CeRuSi2 (P21/m): theory against experiment

Net moment. Calculations give 0 μB/atom with r2SCAN. Experiment gives 0.0525 μB (saturation moment per atom, monoclinic NdRuSi2-type, SQUID magnetometry).